We ran HSE06 on NaInSe2 (R-3m) and found that its volume is 24.1 Å³/atom. As measured, it has a volume of 23.79 Å³/atom (diffraction).
We ran PBEsol on the (001) facet of nickel tungstate (P21/c) (film thickness 7.5 Å) and found that its net moment is 0.33 μB/atom.
When the (110) facet of Cu-Au-Sn compound CuAuSn (F-43m) (film thickness 8.6 Å) is calculated with HSEsol (remark: doubtful), the density of states within about 0.2 eV of the Fermi level is 0.278 states/eV per atom.
When the Fe-Zn-Al compound Fe2ZnAl (I-4m2) is calculated with r²SCAN+rVV10, the net moment is 1.24 μB/atom.
We ran MEAM (force field) on the Mn-Fe-Co compound Mn3Fe5Co (Imm2) and found that its bulk modulus is 161 GPa.
When the (11-20) facet of Ca-Pt-Al compound CaPtAl2 (R3m) (film thickness 8.6 Å) is calculated with HSE06, the work function is 3.89 eV.
We ran N12-SX on an atomically thin sheet of Hf2S4Se2Zr and found that its ionization energy is 6.66 eV.
We ran r2SCAN on Hf2ZrScAl6 (C2) and found that its mean distance from Zr to its 13 nearest neighbours is 3.096 Å and its mean distance from Sc to its 13 nearest neighbours is 3.098 Å.